Ga4V2O9 in P-3c1, trigonal was studied in r2SCAN+U, where its V/N equals 9.9 Å³ per atom. Within DFT (r2SCAN), Hf2Ni in I4/mcm is found to have a V/N of 17.7 Å³ per atom. In the lab, Hf2Ni (I4/mcm) shows a volume of 17.95 Å³/atom (diffraction). MnNi3Ge2 in P6_3/mmc, hexagonal was studied in DFT (r2SCAN), where its V/N equals 12.4 Å³ per atom. Within DFT (r2SCAN), HfZr2Sn4Sb2 in C2, monoclinic is found to have a V/N of 22.6 Å³ per atom. NaCo(SO4)2 in C2/m (no spin) was studied in r2SCAN+rVV10, where its V/N equals 11.1 Å³ per atom. Within DFT (r2SCAN), Zr2Ir in I4/mcm, tetragonal is found to have a V/N of 20.4 Å³ per atom. Within r2SCAN+rVV10, TlSmS2 in R-3m, rhombohedral is found to have a V/N of 26.8 Å³ per atom. Within DFT (r2SCAN), Fe5Ga2Si in I4/mmm, tetragonal is found to have a V/N of 12.2 Å³ per atom. Within r2SCAN+rVV10, BaCdS2 in Pnma, orthorhombic is found to have a V/N of 26.3 Å³ per atom. Experimentally, it has a volume of 26.38 Å³/atom (diffraction). Within DFT (r2SCAN), TiSn2O6 in P4_2/mnm, tetragonal is found to have a V/N of 11.5 Å³ per atom. Within hybrid DFT (HSE06), NaLa2OsO6 in P21/c is found to have a V/N of 13.4 Å³ per atom. Measurements on it find a volume of 13.38 Å³/atom (294 K, diffraction). Within DFT (r2SCAN), eta-Fe5Si3 is found to have a V/N of 11.4 Å³ per atom. Experimentally, it has a volume of 11.58 Å³/atom (diffraction). KNa2YI6 in R3, rhombohedral was studied in r2SCAN+rVV10, where its V/N equals 40.3 Å³ per atom. Ti4WC4 in I4/m was studied in DFT-PBEsol, where its V/N equals 10.9 Å³ per atom. Within DFT (r2SCAN), Ca2NdNbO6 in Pc, monoclinic is found to have a V/N of 13.4 Å³ per atom. CoRuO4 in Cmmm, orthorhombic was studied in DFT (r2SCAN), where its V/N equals 9.5 Å³ per atom. AgCu3V4O12 in Im-3 was studied in DFT (r2SCAN), where its V/N equals 9.5 Å³ per atom. As measured, it has a volume of 9.64 Å³/atom (300 K, diffraction). Ga2SiO5 in Pnnm was studied in DFT (r2SCAN), where its V/N equals 11.6 Å³ per atom. Si2Se in Cmcm was studied in DFT (r2SCAN), where its V/N equals 23.6 Å³ per atom. Within DFT (r2SCAN), Ba2Rh3Sn5 in Ibam is found to have a V/N of 24.4 Å³ per atom. potassium magnesium hydride (KMgH3) in Pm-3m, cubic was studied in DFT (r2SCAN), where its V/N equals 12.7 Å³ per atom. Experiment gives it a volume of 13.04 Å³/atom (diffraction). Ga2AlAsS3 in Cm, monoclinic was studied in r2SCAN+rVV10, where its V/N equals 22.1 Å³ per atom. Within DFT (r2SCAN), K5Te3 in I4/m, tetragonal is found to have a V/N of 38.1 Å³ per atom. In the lab, it shows a volume of 37.56 Å³/atom (diffraction). Ti5NbO12 in C2/m, monoclinic was studied in DFT (r2SCAN), where its V/N equals 10.7 Å³ per atom. Within DFT (r2SCAN), hexagonal tantalum heminitride in P-31m, trigonal is found to have a V/N of 13.3 Å³ per atom. Within DFT (r2SCAN), Cu2CdGeTe2S2 in C2, monoclinic is found to have a V/N of 23.9 Å³ per atom. La8GaSb5 in I-4, tetragonal was studied in r2SCAN+rVV10, where its V/N equals 32.1 Å³ per atom. cadmium hexafluorozirconate (CdZrF6) in Fm-3m, cubic was studied in DFT (r2SCAN), where its V/N equals 18.9 Å³ per atom. ScTi2Co3 in P4/mmm (no spin) was studied in DFT (r2SCAN), where its V/N equals 13.6 Å³ per atom. CaRu3B2 in P6/mmm was studied in DFT (r2SCAN), where its V/N equals 13.2 Å³ per atom. Within DFT (LDA), V5P2N in Pbam is found to have a V/N of 11.0 Å³ per atom. Within DFT (r2SCAN), LaO(O2) in Cmcm is found to have a V/N of 13.5 Å³ per atom.